In experiments on WMoS2Se2 (alloy, P63/mmc), the optical gap is 1.74 eV (nanostructure, UV-Vis absorbance). When WMoS<sub>2</sub>Se<sub>2</sub> (P-6m2) (2 GPa) is calculated with GW (G0W0@LDA) (remark: doubtful), the calculated band-gap energy is 0.9 eV. We ran MACE-MPA-0+D3(BJ) (machine-learned potential) on TiGeO<sub>4</sub> (P-42<sub>1</sub>m) and found that its formation enthalpy is -2.5 eV atom⁻¹. In the lab, unstrained NbAs (body-centred tetragonal, non-centrosymmetric (C4v), I41md) shows a highest zone-centre phonon of 275 cm⁻¹ (single crystal, 300 K, Raman spectroscopy). When niobium arsenide (I4<sub>1</sub>md) (under biaxial strain of -2% in the (001) plane) is calculated with PBEsol (remark: without LO-TO splitting), the ω<sub>max</sub>(Γ) is 285 cm-1. We ran LDA on LaFe<sub>3</sub>Si<sub>2</sub> (P6/mmm) (alternating spin-up and spin-down (0001) planes) and found that its magnetic moment per atom is 0.0 μ_B/atom. We ran PBE on FeCo<sub>2</sub>Ni<sub>4</sub>Au (Pmm2) (under biaxial strain of -2% in the (100) plane) and found that its magnetic moment per atom is 1.0 μ_B/atom. We ran PBE+D3(BJ) on zinc metastannate (R32) and found that its average electron effective mass is 0.16 m₀. When ZrTiGe<sub>2</sub> (P4/mmm) is calculated with PET-OMAD-S (machine-learned potential), the Voigt–Reuss–Hill shear modulus is 44.49 GPa, the VRH Young's modulus is 118.2 GPa and the energy relative to the P-6m2 phase is 51.33 meV/atom. We ran PET-OMAD-S (machine-learned potential) on HfZrN2 (P-6m2) (+2.4% biaxial strain in the (0001) plane, other dimensions held) and found that its E(ε) − E(0) is 23.18 meV/atom and its avg. in-plane stress (+ = tension) is 12.73 GPa. When LaScB<sub>2</sub>O<sub>6</sub> (R-3) (+1.5% uniaxial deformation along [11-20], cell otherwise fixed) is calculated with SCAN, the E(ε) − E(0) is 1.932 meV/atom and the uniaxial stress σ (positive in tension) is 4.081 GPa. When WVO<sub>4</sub> (Cmmm) is calculated with r2SCAN (remark: doubtful: it includes the strain energy of another functional's geometry), the formation enthalpy is -2.4 eV atom⁻¹. We ran PBEsol on In<sub>2</sub>Al<sub>3</sub>P<sub>2</sub>As<sub>3</sub> (R3m) (4 GPa) and found that its mean atomic volume is 23 Å3/atom. When zincblende indium bismuthide (under biaxial strain of -2.4% in the (110) plane) is calculated with PET-OMat-S (machine-learned potential), the E(ε) − E(0) is 7.261 meV/atom and the avg. in-plane stress (+ = tension) is -1.345 GPa. We ran PET-OMat-S (machine-learned potential) on sulvanite-type copper tantalum selenide and found that its mean atomic volume is 23 Å3/atom. When NbZrO<sub>4</sub> (Pmn2<sub>1</sub>) is calculated with MS2, the electronic density of states near the Fermi level (within about 0.4 eV) is 0.376 states/eV per atom. When TiNbCo<sub>4</sub>Al<sub>2</sub> (Pmm2) (uniaxially strained by -1% along [001]) is calculated with RPBE, the electronic density of states near the Fermi level (within about 0.2 eV) is 0.914 states/eV per atom. We ran GLLB-SC on TiSnO4 (Pnc2) (remark: doubtful) and found that its hole effective mass (harmonic mean over directions) is 3.411 m₀. When PtAg<sub>3</sub> (Pm-3m) (under biaxial strain of +1.5% in the (001) plane) is calculated with EAM (force field) (remark: without LO-TO splitting), the ω<sub>max</sub>(Γ) is 191 cm-1. We ran LDA on a nanosheet of SnBiInTe<sub>4</sub> (+1.5% in-plane biaxial strain) and found that its average electron effective mass is 0.24 m₀. We ran PBE+D3(BJ) on W3MoS3Se5 (P3m1) (-3% uniaxial strain along [11-20], other dimensions held) and found that its average nearest-neighbor distance ⟨d<sub>NN</sub>⟩ is 2.456 Å, its shortest center-to-vertex distance in the Se coordination polyhedron is 2.510 Å and its d<sub>max</sub> from Se to its first coordination shell is 2.538 Å. When a nanosheet of SnGeS<sub>2</sub>Se<sub>2</sub> is calculated with HSE06@PBE, the calculated direct gap E<sub>g</sub>,dir is 0.980 eV. When CsLiMoSe<sub>4</sub> (F-43m) is calculated with LDA+U (remark: doubtful), the hole effective mass (harmonic mean over directions) is 0.822 m₀. When K<sub>2</sub>AgSbS<sub>4</sub> (Fddd) is calculated with PET-MAD-S 1.6 (machine-learned potential), the formation enthalpy is -0.8 eV atom⁻¹. In experiments on unstrained NiS (hexagonal NiAs-type, low-temperature phase, P63/mmc), the band gap is 0.15 eV (single crystal, optical reflectivity). When NiAs-type nickel(II) sulfide (uniaxially strained by +1.5% along [1-100]) is calculated with PBE, the calculated band-gap energy is 0.0 eV. We ran HSE06@PBE on Mg<sub>2</sub>SnGeO<sub>6</sub> (R3) (under biaxial strain of +2% in the (11-20) plane) and found that its calculated band-gap energy is 3.5 eV. We ran vdW-DF-cx on Co<sub>2</sub>NiSi<sub>6</sub> (P-3m1) and found that its electronic density of states near the Fermi level (within about 0.2 eV) is 0.234 states/eV per atom. We ran LDA on HfZr<sub>2</sub>TiSi<sub>4</sub> (Pmm2) (4 GPa) and found that its cell parameter a is 3.725 Å, its b is 7.473 Å, its c-axis length is 4.593 Å, its ρ is 6.769 g/cm³, its average nearest-neighbor distance ⟨d<sub>NN</sub>⟩ is 2.633 Å and its shortest center-to-vertex distance in the Ti coordination polyhedron is 2.582 Å. When Hf<sub>2</sub>WMoN<sub>4</sub> (C2/m) (uniaxially strained by +1.2% along [010]) is calculated with r2SCAN, the d<sub>max</sub> from N to its first coordination shell is 2.261 Å and the mean ε<sub>trans</sub> is -0.291 %. When In2Al4N5Sb (P3m1) (at 1 GPa) is calculated with SCAN, the electronic density of states near the Fermi level (within about 0.4 eV) is 0.107 states/eV per atom. When a nanosheet of Al<sub>2</sub>TeSe is calculated with PBE0@PBE (remark: doubtful), the EA is 3.1 eV. When InAs (Fm-3m) is measured, the bulk modulus is 40.6 GPa (rock-salt, high-pressure phase, extrapolated to zero pressure, EDXD). When rocksalt indium arsenide is calculated with PBEsol, the bulk modulus K is 72 GPa. We ran r2SCAN on MgZnHf2O6 (R3) (+1% biaxial strain in the (11-20) plane, other dimensions held) and found that its calculated direct gap E<sub>g</sub>,dir is 4.817 eV. When Ti<sub>2</sub>AlO<sub>4</sub> (Fd-3m) (3 GPa) is calculated with PBE, the electronic density of states near the Fermi level (within about 0.4 eV) is 0.484 states/eV per atom.